Computed values

Pb6Cd2SeTe7 (Pm, monoclinic), neutral Cd vacancy defect (Vac_Cd) (next to 6 Te), 32-atom supercell, elemental reference states
functional: LDA
remark: doubtful: it includes the strain energy of another functional's geometry
defect formation energy: 1.57 eV

Ti4MnBi2(100) surface (I4/mcm, tetragonal), 10.4 Å thick layer
functional: r²SCAN
magnetization M: 0.09 Bohr magnetons per atom

LuSBr (Pmmn, orthorhombic), S-site I (I_S), site fraction 1/8
functional: r2SCAN+D3(BJ)
a-axis lattice constant: 3.922 Å
b lattice parameter: 5.383 Å
c-axis lattice parameter: 7.945 Å
average bond length at the dopant site (4 nearest neighbors): 3.024 Å
volumetric strain based on volume per atom: 0.963 %

Be2H4BNO3F2 (R3)
functional: r2SCAN+D3(BJ)
a-axis lattice constant: 4.438 Å
c-axis lattice parameter: 18.93 Å

Ti4Fe4Co15Au (R3m)
functional: r²SCAN
remark: doubtful
a-axis lattice constant: 9.338 Å
c-axis lattice parameter: 11.77 Å

V2Pt3 (I4/mmm, tetragonal), neutral C in an interstitial position (C_i), 25-atom supercell, Pt-rich conditions
functional: PBEsol
defect formation energy: 0.75 eV

MgCrF6(11-20) surface (P312, trigonal), 9.6 Å thick layer
functional: PET-OMat-S (machine-learned potential)
surface energy per unit area: 0.80 J m-2

Sc3AgAl3Ge2(10-10) surface (P-62m, hexagonal), 5.8 Å thick layer
functional: vdW-DF3-opt2
electron work function: 3.64 eV

Ba5Ag (P4/mmm), (110) surface, 8.8 Å film
functional: r²SCAN
⟨dNN⟩: 3.915 Å
distance between the top and bottom atomic planes of the slab: 6.513 Å
closest atom–atom distance: 3.375 Å

Sc4CuAg3O8 (R-3m, rhombohedral)
functional: HSE06
formation enthalpy: -2.46 eV/atom

ScTiNi(001) surface (Pnma, orthorhombic), 3.7 Å thick layer
functional: r²SCAN
DOS within ~0.2 eV of EF: 1.417 states/eV per atom

Ga3NPSb(010) surface (Cm, monoclinic), 5.6 Å thick layer
functional: PBEsol
calculated Eg^dir: 0.737 eV

YAuSi(001) surface (Pnma, orthorhombic), 11.6 Å thick layer
functional: PBEsol
surface energy per unit area: 1.73 J m-2

Zr2Si (I4/mcm, tetragonal)
functional: r²SCAN
DOS within ~0.4 eV of EF: 0.517 states/eV per atom

Hf4Co7Ge6 (Im-3m, cubic), Co-site vanadium (6-fold site), site fraction 1/14
functional: r2SCAN+rVV10
substitution energy E_sub: 0.05 eV

Mg2Rh (P-62m, hexagonal), Mg-site Li (Li_Mg) (12-fold site), site fraction 1/18
functional: r²SCAN
substitution energy E_sub: 0.41 eV

InGa2AlP4 (P3m1, trigonal), In-site Pb (Pb_In), site fraction 1/4
functional: r²SCAN
substitution energy E_sub: 1.90 eV

In3Ga4AlAs8 (Amm2), neutral Al-on-In antisite (site 1 of 3), 32-atom cell
functional: HSE06
calculated largest energy gap near the Fermi level: 1.072 eV
calculated E_LUMO − E_HOMO: 1.072 eV

Hf2TiSe4Te2, neutral Te vacancy defect (Vac_Te) (next to 1 Hf and 2 Ti) in a sheet, calculated in a cell of 27 atoms
functional: optB88-vdW
remark: doubtful
electron work function: 5.07 eV

W2SSe2Te (P3m1), neutral Se vacancy (site 1 of 2), 24-atom cell, from the pure elements
functional: r2SCAN+D3(BJ)
defect formation energy: 3.20 eV

CoSb2O6(10-10) surface (P-31m, trigonal), 9.0 Å thick layer
functional: HSE06
remark: not the ground state
calculated bandgap: 2.70 eV
lab value: bulk CoSb2O6 (P42/mnm): optical gap = 1.82 eV (powder, UV-visible spectroscopy)

CaPt3Al2 (P6/mmm, hexagonal)
functional: r²SCAN
Hill-averaged shear modulus GH: 77.91 GPa
isotropic Young's modulus in the Voigt–Reuss–Hill (VRH) scheme: 198.7 GPa
single-crystal elastic constant C11: 248.2 GPa
single-crystal elastic constant C12: 73.21 GPa
single-crystal elastic constant C13: 104.5 GPa
single-crystal elastic constant C33: 272.8 GPa

LiH2SeI (Pmma, orthorhombic), Se-site Sb (Sb_Se), site fraction 1/8
functional: HSE06
calculated E_LUMO − E_HOMO: 1.853 eV
net spin magnetisation per cell: 1 Bohr magnetons

Rb2PtC4N4 (Imma, orthorhombic), N-site P (P_N) (2-fold site), site fraction 1/16
functional: HSE06
remark: doubtful: the cell isn't fully relaxed
calculated largest energy gap near the Fermi level: 3.882 eV
calculated E_LUMO − E_HOMO: 3.882 eV